| Formula | Symmetry | System | Functional | Remark | Calculated lowest direct band-gap energy E_dir [eV] | experiment |
|---|---|---|---|---|---|---|
| rhombohedral Ca₃O₆W | No. 148 | +2% biaxial strain in the (0001) plane, other dimensions held | GGA-PBEsol | - | 3.311 | - |
| HfZrS2Se2 | Cm | +2.25% uniaxial strain along [001] | HSE06 | - | 1.177 | - |
| BaCaZr2O6 | P4/mmm | - | RPBE | - | 3.543 | - |
| monoclinic HfK₂MgO₄ | No. 12 | +2% uniaxial strain along [001] | GGA-PBEsol | - | 3.882 | - |
| CuPt-ordered GaInP₂ | No. 160 | +1.5% biaxial strain in the (0001) plane, other dimensions held | HSE06@PBE | - | 1.052 | unstrained Ga0.5In0.5P (CuPt-ordered, R3m): band gap = 1.85 eV (298 K, ordered alloy, smallest gap observed) |
| tetragonal O₆Pb₂SnTi | No. 99 | - | GW (G₀W₀@PBE) | - | 3.808 | - |
| tetragonal AgCsO | No. 139 | started as I4/m | GGA-PBEsol | - | 1.415 | - |
| GeS₂Se₂Sn | - | nanosheet | HSE06 | - | 1.327 | - |
| monoclinic HfSe₄Zr | No. 7 | +2% biaxial strain in the (010) plane, other dimensions held | GGA-PBEsol | - | 0.991 | - |
| rhombohedral Al₃LuO₆ | No. 146 | +2.25% biaxial strain in the (11-20) plane, other dimensions held | GGA-PBEsol | - | 4.481 | - |
| WMoTeSe3 | P1 | - | r²SCAN+rVV10 | - | 1.211 | - |
| InAlO3 | P63/mmc | - | revPBE+D3(BJ) | - | 2.659 | - |
| AlAsO4 | P3121 | - | GGA-PBE | - | 3.990 | - |
| cubic FeH₆MgSr | No. 216 | on the lattice of CaMgFeH6 | GW (G₀W₀@PBE) | - | 2.557 | - |
| rhombohedral CdSeTeZn | No. 160 | - | RPBE | - | 0.916 | - |
| orthorhombic AlGa₆Sb₇ | No. 44 | -0.5% biaxial strain in the (001) plane | GGA-PBEsol | - | 0.203 | - |
| cubic F₃In | No. 221 | -2% biaxial strain in the (110) plane | GW (G₀W₀@PBE) | - | 7.771 | unstrained F3In (R-3c): band gap = 8.2 eV |
| GeS | - | nanosheet, +3% biaxial strain in its plane | HSE06@PBE | - | 2.807 | - |
| rhombohedral SSb₂SeTe | No. 160 | -0.75% biaxial strain in the (0001) plane | GW (G₀W₀@PBE) | doubtful: the step to a band edge, which was taken from another method's bands, may not hold here | 0.315 | - |
| BiIO | - | nanosheet | PBE0@PBE | - | 3.688 | - |
| trigonal Al₂InP₃ | No. 156 | - | HSE06 | - | 2.623 | - |
| Cs2PNO6 | Pm | +2% biaxial strain in the (100) plane | GGA-PBEsol | - | 3.004 | - |
| Ba2ZrSnO6 | P4/mmm | - | r²SCAN | - | 2.992 | BaZr0.5Sn0.5O3 (alloy, Pm-3m): band gap = 4.2 eV (UV-vis diffuse reflectance at room temperature) |
| trigonal Hf₂O₆Sn | No. 164 | - | HSE06@PBE | - | 4.827 | - |
| hexagonal GaTe | P63/mmc | - | PBE+D3 | - | 0.458 | GaTe (P63/mmc): smallest direct gap = 1.45 eV (film, optical transmission) |
| tetragonal O₄SiSn | No. 109 | -2.4% biaxial strain in the (001) plane | GGA-PBEsol | - | 2.551 | - |
| monoclinic LuO₇ScSi₂ | No. 5 | +1.6% biaxial strain in the (010) plane, other dimensions held | B3LYP | - | 6.943 | - |
| monoclinic AsClCuGa | No. 9 | +1.5% uniaxial strain along [010], other dimensions held | LDA | - | 0.400 | - |
| tetragonal CdO₂Sn | No. 99 | - | rev-vdW-DF2 | - | 1.132 | - |
| Ruddlesden-Popper O₄SnSr₂ | No. 139 | +1% biaxial strain in the (001) plane, other dimensions held | PBEsol+D3 | - | 2.871 | unstrained O4SnSr2 (Cmce): optical gap = 4.6 eV (roughly, at an unstated temperature, by optical absorption) |
| tetragonal HfO₆Pb₂Ti | No. 123 | at 9 GPa | HSE06 | - | 2.796 | - |
| cubic O₃SrTi | No. 221 | - | PBE+U | - | 2.572 | smallest direct gap = 3.77 eV (cubic perovskite, single crystal, 300 K, spectroscopic ellipsometry) |